When BaPbTi2O6 (P4mm) is calculated with DFT-PBE, the density is 6.239 g/cm³, the mean nearest-neighbour (NN) spacing is 2.024 Å, the a is 5.498 Å, the cell parameter along the c axis is 4.722 Å and the average distance from the Pb site to its 12 nearest neighbors is 2.923 Å.
When WSTe (Pm) (-1% biaxial strain in the (001) plane) is calculated with PBE0@PBE, the computed direct gap E_g,dir is 1.920 eV.
In experiments on Si3N4 (P63/m), the volume is 10.39 Å³/atom (200 K, diffraction). When γ-Si3N4 (Fd-3m) is calculated with DFT (LDA), the volume is 8 Å3/atom.
We ran DFT (LDA) on HgSiAsBi (R3m) and found that its ΔH_f is 0.3 eV atom⁻¹.
When SrMgS₂ (strontium magnesium sulfide) (R-3m) (+1% uniaxial strain along [11-20]) is calculated with PET-MAD-S 1.6 (machine-learned potential), the lowest zone-centre optic mode frequency (negative when imaginary) is 132.8 cm^-1.
We ran DFT-PBEsol on scandium orthotantalate (P2₁/c) (on the lattice of YTaO4) and found that its harmonic mean of the directional hole effective masses is 2.646 m_0.
When TaSbO5 (I4mm) (at 2.5 GPa) is calculated with DFT-PBEsol, the computed band gap is 2.0 eV.
When Zr₂CN (R-3m) is calculated with DFT (LDA), the DOS within ~0.2 eV of E_F is 0.255 states/eV per atom and the mean magnitude of the group velocity on the Fermi surface is 8.118 10⁵ m/s.
Measurements on MnCr2O4 (Fd-3m) find a saturation moment per atom of 0.166 μB (spinel). When manganese(II) chromite (Fd-3m) is calculated with DFT (LDA), the net magnetization is 0.1 Bohr magnetons per atom.
We ran RPBE on a sheet of HfPtS2Te2 (remark: doubtful) and found that its ionization potential (IP) is 4.6 eV.
When an atomically thin sheet of SnPt₂SSe₅ (+1% uniaxial strain in its plane, at right angles to a shortest lattice vector, other dimensions held) is calculated with DFT-PBE, the energy difference ΔE with respect to the unstrained lattice is 0.779 meV/atom and the uniaxial stress as force per unit width (positive for tension) is 0.676 N/m.
When Mg₄S₃Te (Cm) is calculated with revPBE (remark: doubtful), the harmonic mean of the directional hole effective masses is 0.652 m_0.